YNi2B2C in I4/mmm, no. 139, -2% biaxial strain in the (001) plane by r2SCAN -> volume 10.5 Å³/atom
MgAuSn in P6_3mc, no. 186 by r2SCAN -> resistivity times mean free path, ρλ (along c) 15.56 10⁻¹⁶ Ω m²
ScYGaN3 in P3m1, no. 156 by PBE -> volume 11.9 Å³/atom
InAlPAs in Pmm2, no. 25, -1.5% biaxial strain in the (001) plane, other dimensions held by r2SCAN+D4 -> mean electron mass 0.30 m_e
cubic BAs in F-43m, no. 216 by PBEsol -> static permittivity 9.9
Ge3Si in P-4m2, no. 115, -3% biaxial strain in the (001) plane by GFN1-xTB (tight binding) -> energy relative to the unstrained cell 15.73 meV/atom, mean in-plane stress, positive in tension -3.616 GPa
AlH3 in R-3c, no. 167, at 10 GPa by PBE -> hole mass (harmonic mean over directions) 1.038 m_e
wurtzite CdS by PBEsol -> mean electron mass 0.12 m_e; vs measured: electron mass = 0.2 m_e (0 K)
TaWMoP3 in P3m1, no. 156 by PW91 (remark: doubtful: it includes the strain energy of another functional's geometry) -> energy of formation -0.64 eV/atom
AuCu3-type ScGa3 by PBE -> density of states within about 0.2 eV of the Fermi level 0.420 states/eV per atom
ScCuS2 in P3m1, +1.6% uniaxial strain along [0001] by GW (G0W0@PBE) -> calculated band gap 1.68 eV; vs measured: unstrained ScCuS2 (P3m1): band gap = 2.05 eV (powder, diffuse reflection spectroscopy)
L10 NiCu by PBE (remark: doubtful) -> density of states within about 0.2 eV of the Fermi level 1.189 states/eV per atom
TiBr2 in Fm-3m, no. 225 by PBEsol -> largest spin moment on one atom 1.603 μB
K3AgBr4 in Pm-3m, no. 221 by PBEsol -> energy of formation -1.41 eV/atom
half-Heusler LuAuSn, on the lattice of ScAuSn by LDA (remark: doubtful: the gap is so narrow that the bands may be crossed or inverted) -> calculated smallest direct gap 1.503 eV
LiGaSb in P6_3mc, no. 186, on the lattice of LiGaGe by PBEsol -> mean distance from the Sb site to its 7 nearest neighbours 2.674 Å